DFT results

At the r²SCAN level, monoclinic Sn2C3Si3 (space group Pm) shows a cell volume per atom of 17.0 A^3/atom.

At the EAM (force field) level, monoclinic Al5Cu3 (space group Pm) (biaxially strained by -3.6% in the (001) plane) shows a cell volume per atom of 12.9 A^3/atom.

According to rigid-ion Morse (force field), rhombohedral ordered Mg0.5Zn0.5O (space group R-3m) has a cell volume per atom of 9.3 A^3/atom.

At the LDA level, Y6InAlN8 (space group C2/m) shows a cell volume per atom of 13.1 A^3/atom.

At the LDA level, rhombohedral Cd5S2SeTe2 (space group R3m) shows a cell volume per atom of 27.6 A^3/atom.

According to GGA-PBEsol, hexagonal La2O3 (biaxially strained by -0.8% in the (0001) plane) has a cell volume per atom of 15.8 A^3/atom. In the lab, unstrained La2O3 (Ia-3) shows a volume of 18.62 Å³/atom (diffraction).

At the CHGNet 0.3.0 (machine-learned potential) level, WMoO6 (space group Amm2) (+1% biaxial strain in the (001) plane) shows a cell volume per atom of 14.7 A^3/atom.

At the r²SCAN level, SrRu2As2 (space group I4/mmm) shows a cell volume per atom of 19.9 A^3/atom.